DFT results

Q: What does DFT (r2SCAN) give for NbMoS4 (No. 160) (+3% [11-20]/[1-100] shear strain)?
A: The near-Fermi-level density of states (DOS, window half-width ≈ 0.2 eV) is 0.436 states/eV per atom.

Q: What does hybrid DFT (HSE06) give for ScIr2Ga4 (No. 166)?
A: The bulk elastic modulus is 158 GPa.

Task: estimate the TM result for Cs6AgAuSe2 (No. 187).
Answer: harmonic average of the effective mass of holes over crystal directions 2.293 m₀

Task: estimate the rVV10 result for MnCoPd2 (No. 12).
Answer: magnetic moment per atom 1.50 μ_B/atom

Task: estimate the DFT (PBEsol) result for VMn2Si (No. 123) (biaxial ε∥ = +1.5%, (001) plane).
Answer: lattice constant a 3.976 Å, unit cell dimension c 2.836 Å, density 6.999 g/cm³, mean nearest-neighbour distance 2.442 Å, shortest Mn–X distance (X in the first shell) 2.442 Å and largest Mn–ligand distance in the first coordination shell 2.442 Å

Task: estimate the DFT (PBEsol) result for CaReF6 (No. 148) (-2.4% [0001] uniaxial strain).
Answer: magnetic moment per atom 0.38 μ_B/atom

Task: estimate the DFT (PBEsol) result for chalcopyrite silver aluminum selenide (-0.8% [110] uniaxial strain).
Answer: optical transition energy (median) 4.915 eV, strain energy 0.272 meV per atom and tension-positive uniaxial stress -0.442 GPa

Q: What does SevenNet-l3i5 (machine-learned potential) give for TiSiO4 (titanium orthosilicate) (No. 216)?
A: The bulk elastic modulus is 105 GPa.

Task: estimate the SCAN+rVV10 result for BaAsO3 (No. 225) (remark: doubtful: it includes the strain energy of another functional's geometry).
Answer: ΔHf -2.17 eV per atom

Task: estimate the DFT (r2SCAN) result for LiSeAsS (No. 8).
Answer: strong-absorption edge at α = 10 × 10⁴ cm⁻¹ 0.815 eV, reflectance R at λ = 589 nm 37.93 %, index of refraction at 589 nm 2.987, imaginary part of the refractive index at 589 nm 1.831, index of refraction at 193 nm 2.157 and imaginary part of the refractive index at 193 nm 1.430

Task: estimate the hybrid DFT (HSE06) result for Ba6Bi3O2 (No. 139).
Answer: near-Fermi-level density of states (DOS, window half-width ≈ 0.4 eV) 0.581 states/eV per atom

Task: estimate the r2SCAN+D3(BJ) result for C5H13O3P (No. 14) (at a pressure of 1 GPa).
Answer: volume 8.2 A^3/atom
Experimentally, C5H13O3P (P21/c) at ambient pressure has a volume of 8.98 Å³/atom (100 K, diffraction).

Task: estimate the mBJ result for BaGeTeO6 (No. 188).
Answer: calculated band-gap energy 5.10 eV

Q: What does r2SCAN+rVV10 give for FeRh2Zn (No. 123)?
A: The near-Fermi-level density of states (DOS, window half-width ≈ 0.2 eV) is 0.263 states/eV per atom, the average band velocity magnitude at EF is 6.246 10⁵ m/s, the spin polarization P close to the Fermi level is 15.49 % and the maximum local spin moment is 3.378 μB.

Task: estimate the PET-OMat-S (machine-learned potential) result for Ti2Pt2Se5Te3 (Pm) (remark: doubtful: it includes the strain energy of another functional's geometry).
Answer: ΔHf -0.63 eV per atom

Q: What does DFT (PBEsol) give for Ta9S8 (P1)?
A: The ΔHf is -0.84 eV per atom.